| formula | symmetry | theory | volume [Å³ per atom] | expt. |
|---|---|---|---|---|
| Ra₃BiBO₃ | Pmn2₁, no. 31 | r2SCAN+rVV10 | 27.7 | - |
| NaBa₂ | I4/mmm, no. 139 | DFT (PBE) | 56.4 | - |
| Ba₃Ir₄Ge₄ | I4̄3m, no. 217 | r2SCAN+rVV10 | 21.8 | - |
| ThHf₂Bi | Cmcm, no. 63 | r2SCAN meta-GGA | 26.9 | - |
| LaNiCu4 | P-6m2 | r2SCAN meta-GGA | 15.1 | - |
| ZnF₂ | P3̄m1, no. 164 | r2SCAN+rVV10 | 11.8 | ZnF2 (P42/mnm): volume = 11.55 Å³/atom (diffraction) |
| InAlO₃ | P6₃/mmc, no. 194 | DFT (PBE) | 11.2 | - |
| KTlF₂ | P2₁/c, no. 14 | r2SCAN+rVV10 | 19.6 | - |